DFT results

ordered CdSe0.8Te0.2(100) surface in I-4m2, 8.9 Å film | DFT (PBE) | nearest-neighbor distance averaged over all atoms 2.656 Å | slab thickness d between the centres of the outermost atoms 7.298 Å | minimum nearest-neighbour distance 2.627 Å
NbTi3C4 in R-3m, N substituting for C (next to 6 Ti), 1 in 16 | SCAN | density of states within about 0.4 eV of the Fermi energy 0.243 states/eV per atom
Zr2PtNiSn2(11-20) surface in R3m, 6.7 Å film | DFT (PBE) | surface energy per unit area 1.75 J m⁻²
VSe2 in P-3m1, 2D sheet, 1 layer | DFT-LDA | density of states within about 0.2 eV of the Fermi energy 0.863 states/eV per atom | largest local magnetic moment (spin contribution) 0.001 μB
NbMo2WSe8 in Pmm2 | PBE+D3(BJ) | density of states within about 0.4 eV of the Fermi energy 0.281 states/eV per atom | enthalpy of mixing ΔH_mix from the Pmm2 end members NbMo3Se8 and NbW3Se8 -0.485 meV atom⁻¹
AlIn2GaO6 in R3 | DFT (PBEsol) (remark: doubtful) | harmonic mean of the directional hole effective masses 1.855 m₀
InTe, neutral vacant In site in a sheet, 36-atom cell | r²SCAN+rVV10 (remark: doubtful: the moment doesn't fit the electron count, so bands are partly filled on this k-mesh) | cell spin magnetic moment 0.814 μB | largest local magnetic moment (spin contribution) 0.020 μB
PdTe2 in Pa-3 | DFT (PBE) | V/N 24.9 A^3/atom [expt.: PdTe2 (P-3m1): volume = 23.90 Å³/atom (113 K, diffraction)]
zinc-blende CdSe(110) surface in F-43m, 10.8 Å film | DFT (PBE) (remark: doubtful: it includes the strain energy of another functional's geometry) | surface energy per unit area 0.27 J m⁻²
Li3AgPCl(11-20) surface in R3m, 14.2 Å film | DFT (PBEsol) | nearest-neighbor distance averaged over all atoms 2.397 Å | slab thickness d between the centres of the outermost atoms 12.70 Å | minimum nearest-neighbour distance 2.355 Å
CdZnTe2 in P-4m2, Hg substituting for Cd, 1 in 8 | PBE+D3 | calculated largest E_g near the Fermi energy 0.640 eV | calculated gap between the highest occupied and lowest unoccupied levels 0.640 eV
In2Ga3AlP6 in Cm | GFN1-xTB (tight binding) | bulk elastic modulus 71 GPa